DFT results

orthorhombic Zn₂VTi₃ in Cmmm, #65 was studied in r²SCAN, where its mean Bader charge on titanium atoms equals 0.95 e, its mean Bader charge on vanadium atoms equals -0.56 e and its mean Bader charge on zinc atoms equals -1.14 e.
orthorhombic CdCeCsS₃ in Cmcm, #63 was studied in r²SCAN+rVV10, where its distance to the convex hull equals 0.0 meV atom⁻¹, its energy of cohesion equals 4.30 eV per atom and its theoretical density equals 4.45 g/cc.
monoclinic PaLiK₂Te₄ in P2/m, #10 was studied in r²SCAN, where its bandgap (r2SCAN, SOC not included) equals 0.97 eV.
Within r²SCAN, hexagonal Zr₃AsP₂ in P6₃/mmc, #194 is found to have an abs. cross section per particle volume (small sphere in water, 400–700 nm) of 21 μm²/μm³ and an abs. cross section per particle volume (small sphere in water, 700–1350 nm) of 5.4 μm²/μm³.
Within r²SCAN, tetragonal SnAl₃Zn₄Ba₂ in P4̄m2, #115 is found to have a Drude plasma frequency of 4.70 eV, a r.m.s. Fermi speed of 7.08 ×10⁵ m/s, a λ × ρ0 of 16.6 ×10⁻¹⁶ Ω m², a minimum plasma energy ħω_p of 3.51 eV, a largest intraband plasma frequency of 5.19 eV and a ρ × λ (best axis) of 13.5 ×10⁻¹⁶ Ω m².
monoclinic AgHP₂O₆ in C2/c, #15 was studied in r²SCAN+rVV10, where its atomic volume equals 11.6 Å^3/atom.
Within r²SCAN, hexagonal Bi₂WHf₆ in P6̄2m, #189 is found to have a lightness in the CIE L*a*b* color space of 77, an a* of 1, a colour coordinate b* of 1 and a CIELAB chroma of 2.
Within r²SCAN, Li5BiO5 in C2/m is found to have a bulk modulus B of 89 GPa.
Within r²SCAN+rVV10, triclinic Al₂ZnTeSe₃ in P1, #1 is found to have an atomic volume of 25.4 Å^3/atom.
Within r²SCAN, monoclinic PuCu₂Ba₂S₅ in C2/m, #12 is found to have a Ba 5p electron count per atom (filled states) of 6.0, a Ba 5p-band center vs. VBM (occupied states) of -12.82 eV, a Cu 3d electron count per atom (filled states) of 9.7, a Cu 3d-band center vs. VBM (occupied states) of -2.09 eV, a Pu 6d electron count per atom (filled states) of 2.5 and a Pu 5f electron count per atom (filled states) of 5.1.
orthorhombic CoLiNa₄F₈ in Cmmm, #65 was studied in r²SCAN+U, where its atomic volume equals 13.3 Å^3/atom.
monoclinic HfTl₂I₂Br₄ in C2/m, #12 was studied in r²SCAN+rVV10, where its formation energy from the elements equals -1.21 eV per atom.
Within r²SCAN, SrMgPt4 in F-43m is found to have a Pt 5d electron count per atom (filled states) of 9.1 and a barycentre of the filled part of the Pt 5d band referenced to the Fermi energy of -3.22 eV.
Within r²SCAN+U+rVV10, triclinic FeCO₇S in P1̄, #2 is found to have a distance to the convex hull of 127 meV atom⁻¹ and a theoretical density of 2.85 g/cc.
PuP in Fm-3m was studied in r²SCAN, where its shortest Pu–P bond length equals 2.86 angstrom.
Within r²SCAN+rVV10, rhombohedral LiGeF₃ in R3̄, #148 is found to have an electron effective mass of 1.20 m_0.
Within r²SCAN shifted to the HSE06 gap, monoclinic SnO₅S in C2/c, #15 is found to have a threshold energy for direct absorption of 1 per micrometer of 5.40 eV, a computed blueshift of the absorption onset from the bandgap of 0.46 eV, a threshold energy for direct absorption of 10 per micrometer of 6.31 eV, an α_direct at λ = 589 nm of 0.00 per μm and an ideal solar cell efficiency η (thickness L = 0.5 μm, direct absorption) of 0.0 %.
Within r²SCAN shifted to the HSE06 gap, monoclinic U₂CaSr₃N₆ in C2/m, #12 is found to have a long-wavelength refractive index of 2.45, an electronic part of the relative permittivity (εel) of 6.02, a RI at 589 nm of 2.65, a long-wavelength birefringence of 0.172, a double refraction for 589 nm light of 0.132 and a threshold energy for direct absorption of 1 per micrometer of 2.02 eV.
Mo3As7 in Im-3m was studied in r²SCAN, where its real dielectric function ε1(633 nm) equals 24 and its ε″(633 nm) equals 13.
cubic Fe₂W in Fd3̄m, #227 was studied in r²SCAN, where its imaginary dielectric function ε2 (interband only) at 3 eV equals 23 and its imaginary dielectric function ε2 (interband only) at 5 eV equals 14.
tetragonal Tl₅Na₃ in I4/mmm, #139 was studied in r²SCAN, where its Drude plasma frequency equals 6.07 eV, its r.m.s. Fermi speed equals 9.12 ×10⁵ m/s, its λ × ρ0 equals 12.8 ×10⁻¹⁶ Ω m², its minimum plasma energy ħω_p equals 4.87 eV, its largest intraband plasma frequency equals 6.59 eV and its ρ × λ (best axis) equals 11.3 ×10⁻¹⁶ Ω m².
When C4H6O6 (P21) is measured, the volume is 8.66 Å³/atom (100 K, diffraction). Within r²SCAN+rVV10, monoclinic C₄H₆O₆ in P2₁, #4 is found to have an atomic volume of 8.3 Å^3/atom.
monoclinic Mn₂Cu₂O₇ in C2/c, #15 was studied in r²SCAN+U, where its electron effective mass me* along the b direction equals 0.52 m_0 and its electron effective mass along c equals 2.2 m_0.
monoclinic InY₆Te₅ in C2/m, #12 was studied in r²SCAN+rVV10, where its Y-4d N(EF) per eV per Y atom equals 0.68, its In-5s N(EF) per eV per In atom equals 0.005, its In-5p N(EF) per eV per In atom equals 0.19, its Te-5s N(EF) per eV per Te atom equals 0.005 and its Te-5p N(EF) per eV per Te atom equals 0.071.